{"formula": "alpha-quartz SiO2", "case": "defect pair of germanium incorporated on the silicon sublattice and the fluorine interstitial, charge 0, spin 1/2, about C1 symmetry, nucleus: F with 1 Ge at 1.82 Å and 1 O at 2.02 Å, part of the defect, 2.02 Å from the atom with the most spin", "xc": "HSE06", "remark": "HSE06, which gave the structure, may spread the hole too far", "net spin within the atom's Voronoi cell [electrons]": 0.232, "PAW-sphere s spin population of the atom [electrons]": 0.004, "net p-electron spin within the atom's projector augmented-wave sphere [electrons]": 0.225}
{"formula": "one Zr atom on a freestanding ML h-BN membrane with a double-vacancy (DV) defect", "case": "adsorption geometry, 70-atom sheet under periodic boundary conditions", "xc": "HSE06+rVV10 on r2SCAN+rVV10 geometries", "HOMO energy relative to the vacuum level on the atom's side [eV]": -3.76, "E_LUMO − E_vac (atom side) [eV]": -2.41}
{"formula": "fluorinated bixbyite Y2O3(111), with 3.1 bridging F per nm²", "case": "etch step HBr(g) → Br (on 3 Y) + H (on 1 O) (HBr splitting its H-Br bond, starting over Y and O), 1.94 nm² cell", "xc": "r2SCAN+rVV10", "remark": "charges from the smooth valence density", "total Bader charge of the gas-derived atoms in the adsorbed product state [e]": -0.14}
{"formula": "(-111)-oriented monoclinic HfO2 after surface hydroxylation (2.3 × 10¹⁴ terminal and 2.3 × 10¹⁴ bridging OH groups/cm²)", "case": "C atom (bonded to 3 H and C) of intact adsorbed acetic acid, coverage 0.76 × 10¹⁴ cm⁻²", "xc": "HSE06 ΔSCF on r2SCAN+rVV10 geometries", "remark": "not checked against measurements; at best metastable, as a reacted form is lower", "ΔBE(C 1s) vs. C bonded to 3 H and C in AcOH(g) [eV]": -0.78}
{"formula": "the reaction MoCl5(g) + 5 Zn(C2H5)2(g) → Mo(s) + 5 Zn(C2H5)Cl(g) + 5 C2H4(g) + 5/2 H2(g)", "xc": "RPBE//rev-vdW-DF2", "remark": "this method missed its lab check, putting depositions too far uphill", "ZPE-uncorrected reaction energy (electronic energies only) [eV]": -0.52, "Gibbs free energy change at 200 °C for gaseous reactants and products each at 1 bar [eV]": -5.43, "Gibbs free energy change at 300 °C for gaseous reactants and products each at 1 bar [eV]": -6.30, "Gibbs free energy change at 400 °C for gaseous reactants and products each at 1 bar [eV]": -7.17}
{"formula": "BuSH adsorbed on Si(111), with one H on each top Si atom", "case": "associative (non-dissociative) adsorption at 0.87 nm⁻²", "xc": "rev-vdW-DF2//r2SCAN+rVV10", "remark": "not checked against measurements", "adsorption energy (negative if bound) [eV]": -0.35}
{"formula": "rutile SnO2", "sg": "P42/mnm", "case": "iron incorporated on the tin sublattice, isotropic average, defect density 1e20 cm-3, +1 charge state, 3 unpaired spins, electron-phonon scattering not included", "xc": "PBEsol (partly with r2SCAN force constants) + T-matrix and Boltzmann transport", "remark": "the same calculation in r2SCAN missed its lab check on dopants that give free carriers; leaves out scattering by the defect's spin or reorientation; the change in the bonds probably reaches beyond the atoms calculated; sensitive to a small gap between the defect's levels", "lattice thermal conductivity κL at 300 K in the mass-only approximation for defect scattering [W/(m·K)]": 35.0}
{"formula": "reactant complex of the gas-phase oxidative addition Ru(cymene) + HCl → RuH(cymene)Cl", "case": "triplet; cymene: p-cymene", "xc": "ωB97X-D3(BJ)", "Cl-H internuclear distance for the bond broken in going from reactants to products [Å]": 1.29, "Mayer bond order of the Cl–H bond broken in the reaction": 0.94, "r(Ru–Cl) for the bond made in the reaction [Å]": 2.47, "MBO of the Ru–Cl bond that forms in the reaction": 0.37, "r(Ru–H) for the bond made in the reaction [Å]": 3.12, "MBO of the Ru–H bond that forms in the reaction": 0.00}
{"formula": "gaseous PdCl2⁺", "case": "cation of: palladium dichloride", "xc": "ωB97M-V//ωB97X-D3(BJ)", "spin multiplicity of the ground state": 4}
{"formula": "ZnInGaO4", "sg": "R3m", "case": "Sb on Zn's site", "xc": "DD-RSH-CAM", "remark": "the host's gap may be too wide", "ε(3+/+) − Ev [eV]": 3.55, "Ec − ε(3+/+) [eV]": 0.92}
{"formula": "surface reaction TiI2(ads) + H(ads) → TiI(ads) + HI(ads) on Si-terminated TiSi(210) (lattice parameters b < c < a)", "xc": "harmonic transition-state theory on optB88-vdW//rev-vdW-DF2", "remark": "the same calculation in rev-vdW-DF2 missed its lab check on barriers; no saddle, and the path may rise further", "log10 of the forward rate constant in s⁻¹ at 200 °C, per site at unit coverages": -10.1, "log10 of the forward rate constant in s⁻¹ at 300 °C, per site at unit coverages": -5.9, "log10 of the forward rate constant in s⁻¹ at 400 °C, per site at unit coverages": -2.9, "log₁₀(k_−1/s⁻¹), reverse step, per site with θ = 1 for each reacting adsorbate, T = 300 °C": 11.7}
{"formula": "h-BN-like Al0.75Sc0.25N with 6.25% Zr and 2.08% compensating vacancies on the cation sublattice, constrained to be planar", "case": "no applied stress, one SQS realization with cell contents Al32Sc12Zr3N48", "xc": "r2SCAN+rVV10", "average Bader charge of Al [e]": 2.51, "average Bader charge of Sc [e]": 1.88, "average Bader charge of Zr [e]": 2.31, "average Bader charge of N [e]": -2.29}
{"formula": "β-LiAg", "sg": "Pm-3m", "xc": "r2SCAN", "a-axis lattice constant [Å]": 3.144, "experiment": "a = 3.168 Å (X-ray diffraction)"}
{"formula": "gas-phase reaction P(NEt2)3 + H2O → P(NEt2)2(OH) + HNEt2", "xc": "ωB97M-V//PBE0-D3(BJ)", "remark": "not checked against measurements; the barrier from the reactants' complex may be much higher", "apparent enthalpy barrier of the single step at 298 K, relative to infinitely separated reactants [kJ mol⁻¹]": 124.6, "Gibbs free energy of activation at 298 K and 1 bar (one step, relative to separated reactants) [kJ mol⁻¹]": 177, "Gibbs free energy of activation at 500 K and 1 bar (one step, relative to separated reactants) [kJ mol⁻¹]": 210, "Gibbs free energy of activation at 700 K and 1 bar (one step, relative to separated reactants) [kJ mol⁻¹]": 243}
{"formula": "reaction Ru(CH2CHCHCH2)(CO)3(g) + 2 H2(g) → Ru(s) + 3/2 C2H4(g) + 3 CO(g) + CH4(g)", "xc": "ωB97M(2) with measured sublimation enthalpies", "remark": "the same calculation in ωB97M-V missed its lab check", "enthalpy change of the reaction at 298 K [eV]": 1.06}
{"formula": "N_S in free-standing monolayer 2H-MoS2 under 2% biaxial compressive strain", "xc": "rev-vdW-DF2", "remark": "not checked against measurements", "zero-charge formation energy from gaseous N2 and α-S [eV]": 1.70}
{"formula": "Al3Ti", "sg": "I4/mmm", "case": "free-standing 0.61 nm diameter [110] nanowire, D022 structure, 10 atoms per repeat, as Al7Ti3, 300 K, current along the wire", "xc": "RPBE on rescaled r2SCAN geometries", "remark": "not checked against measurements", "ballistic Landauer conductance [G₀]": 2.80, "ballistic conductance normalised to cross-sectional area [×10¹⁵ S/m²]": 0.731, "ballistic conductance per area normalized to the bulk value": 1.53, "σ/σ_bulk in the constant relaxation time approximation with τ = τ_bulk": 0.946, "relative contribution of the majority spin channel to the total ballistic conductance [%]": 56}
{"formula": "N-doped 2H-MoSe2 (P63/mmc) with 1.56% of Se sites substituted (5.0×10²⁰ cm⁻³)", "case": "bulk layered host at its undoped r2SCAN+rVV10 lattice constants, regularly spaced neutral dopants, without spin-orbit effects", "xc": "TASK on r2SCAN+rVV10 geometries", "remark": "not checked against measurements; its carriers are neither clearly free nor bound", "energy shift of the bottom of the conduction band on doping, with the cores of the host atoms lined up [eV]": 0.045, "retained spectral weight at the conduction band minimum (CBM) [%]": 93, "CBM weight on N [%]": 0.1, "energy of the minority-spin conduction band edge relative to the majority-spin edge [eV]": 0.015}
{"formula": "gas-phase negative ion formation via e⁻ + NiO2 → NiO + O⁻", "xc": "CCSD(T)//ωB97X-D3(BJ)", "remark": "not checked against measurements; a ground state's spin is unsure", "thermodynamic threshold energy at 0 K [eV]": 1.27}
{"formula": "P solute at the Σ9(114)[1-10] STGB in fcc Ir", "case": "one segregated atom for every 1.25 nm² of boundary", "xc": "r2SCAN", "remark": "this method missed its lab check", "ΔE_seg for the most stable segregation site, bulk Ir substitutional reference (negative = attractive) [eV]": -2.23}
{"formula": "hexagonal LuNiP (lutetium nickel phosphide)", "sg": "P63/mmc", "case": "r2SCAN-optimized geometry", "xc": "r2SCAN + SOC + Boltzmann transport with a constant relaxation time", "remark": "the same calculation in r2SCAN missed its lab check on Hall coefficients for a constant mean free path", "ordinary RH (B ∥ a, B → 0, 295 K) [×10⁻¹⁰ m³/C]": -1.56, "ordinary part of the weak-field Hall coefficient at 295 K for H//c (RH < 0 if electron-like) [×10⁻¹⁰ m³/C]": 8.31, "directionally averaged low-field Hall coefficient R0 at T = 295 K [×10⁻¹⁰ m³/C]": 1.73}
{"formula": "Si0.5Ge0.5(100), with OH on each dimer's Si and H on its Ge, on alternate sides of the row", "case": "aniline adsorbed, surface cell area 1.22 nm², p = 10 Pa", "xc": "transition-state theory on ωB97M-V//r2SCAN+rVV10", "remark": "not checked against measurements; one random arrangement of the alloy", "log10 of the equilibrium fractional coverage by the intact molecule at 250 °C, ignoring reactions": -6.6}
{"formula": "PbZrO3", "sg": "Pbam", "case": "Ta on Pb's site, on the 4h site with 8 O neighbours at a mean 2.73 Å", "xc": "r2SCAN", "remark": "this charge state isn't settled", "Ta–O nearest-neighbour bond length for charge -1 [Å]": 2.07, "tantalum displacement from the lattice site in the -1 charge state [Å]": 0.98}
{"formula": "alpha-Al2O3", "sg": "R-3c", "case": "defect pair of the hydrogen interstitial and the hydrogen interstitial, charge -1, spin 1/2, about C1 symmetry, nucleus: Al with 6 O at 1.87 to 2.00 Å and 1 H at 1.91 Å, 1.91 Å from the atom with the most spin", "xc": "r2SCAN on HSE06 geometries", "remark": "this charge is never the stable one; the isotropic part lacks core polarization", "isotropic component of the aluminum-27 hyperfine interaction [MHz]": -28.7, "²⁷Al anisotropic hyperfine constant b (A∥ = a + 2b) [MHz]": 3.00}